With r2SCAN, we obtain for Cs2PrTe2I (P-3m1) a cell volume per atom of 46.4 Å³/atom.
With DD-r²SCANH with spin-orbit coupling, we obtain for monoclinic (CO2)(TeF6)2 (C2/m, #12) a difference between the lowest direct and fundamental band gaps (E_dir − Eg) in DD-r2SCANH of 0.19 eV.
Calculations on the (110) face of tetragonal Sc7Ta2N11 (P4/mmm, #123) with r²SCAN+rVV10 yield a surface energy per unit area of 1.43 J/m².
With r2SCAN, we obtain for orthorhombic TiTa3PbB4 (Immm, #71) a theoretical density of 11.79 g/cc, a cohesive energy of the solid of 6.98 eV/atom and a density of states at the Fermi level of 0.229 per eV per atom.
Calculations on Bi2Zn3S6 (I-43m) with DD-RSH-CAM with spin-orbit coupling yield a calculated Eg of 3.46 eV.
Calculations on the (01-1) surface of Mg8MoSn7Sb15Te (P1) with r2SCAN yield a surface energy per unit area of 0.46 J/m².
Calculations on Y2IrGe (P21/m) with r2SCAN yield an E_f of -0.94 eV/atom.
With RPBE, we obtain for the (001) face of orthorhombic Ba3Hf5O13 (Pmma, #51) a ΔE_C (RPBE) of 4.95 eV.
Calculations on tetragonal Ta3Si (P4_2/n, #86) with r2SCAN yield a shear modulus of 96 GPa and a modulus of elasticity of 252 GPa.
Calculations on the (112) surface of RbReO4 (I41/a) with r²SCAN+rVV10 yield a surface energy per unit area of 0.29 J/m².
With r2SCAN, we obtain for rhombohedral Zr25Pd27Sn26 (R3, #146) a cell volume per atom of 21.4 Å³/atom.
Calculations on monoclinic InSb2Se3S3 (P2/m, #10) with r²SCAN+rVV10 yield a theoretical density of 5.15 g/cc, a decomposition energy ΔEd (compound minus competing phases) of 80 meV atom⁻¹, a cohesive energy of the solid of 3.15 eV/atom and a density of states at the Fermi level of 0.28 per eV per atom.
With r2SCAN, we obtain for the (110) face of monoclinic AuAl (P2_1/c, #14) a work function Φ of 4.29 eV.
In the lab, NaFeO2 (Pna21) shows a volume of 13.60 Å³/atom (diffraction). With PBE0, we obtain for alpha-NaFeO2 (R-3m, #166) a cell volume per atom of 10.6 Å³/atom.
Calculations on monoclinic CuNbMo2Se6 (P2/m, #10) with HSE06 yield a calculated direct gap Eg^dir of 0.84 eV.
With r2SCAN, we obtain for tetragonal Os5GaAl7 (I4mm, #107) a magnetic moment per atom of 0.00 μ_B/atom.
With a learned potential, on slabs that it relaxed and DFT didn't, we obtain for monoclinic NaSi4As5 (P2_1/m, #11) an average surface energy of the equilibrium crystal shape from slabs relaxed with a machine-learned potential rather than DFT of 0.29 J/m², a percentage area of the dominant form in the equilibrium habit, from slabs optimised with a machine-learned interatomic potential and not DFT of 47 %, a flatness of the equilibrium crystal shape from slabs relaxed with a machine-learning potential rather than DFT of 2.14, a Wulff shape elongation (MLIP-relaxed slabs, no DFT relaxation) of 2.48 and an ECS sphericity from MLFF-relaxed slabs without DFT relaxation of 0.67.
With r2SCAN, we obtain for hexagonal Ti12Tl5C8 (P-6m2, #187) a bulk elastic modulus of 149 GPa.
With HSE06, we obtain for monoclinic BaPd(SeO3)2 (C2/c, #15) an E_f of -1.33 eV/atom.
With HSE06, we obtain for orthorhombic Li3MgSiN3 (Pbca, #61) a calculated direct gap Eg^dir of 4.28 eV.
With LDA, we obtain for cubic Ti6Pd16Be7 (Fm-3m, #225) an E_f of -0.56 eV/atom.
With r2SCAN, we obtain for SrRhGa4 (Pmma) a magnetic moment per atom of 0.00 μ_B/atom.
With band alignment (HSE06, as a correction to r²SCAN+rVV10), we obtain for the (100) face of cubic Au3NbTe4 (P-43m, #215) (against: TiO2) a HSE06 conduction band offset at the most stable surface relative to rutile TiO2 of 1.83 eV, an energy barrier for hole transfer from rutile-phase TiO2 calculated with HSE06 of -3.64 eV and a lower of the electron and hole barriers from rutile TiO2 at the HSE06 level of -3.64 eV.
Calculations on tetragonal CuPS3 (P4_2/mnm, #136) with r²SCAN+rVV10 yield a calculated Eg of 0.92 eV.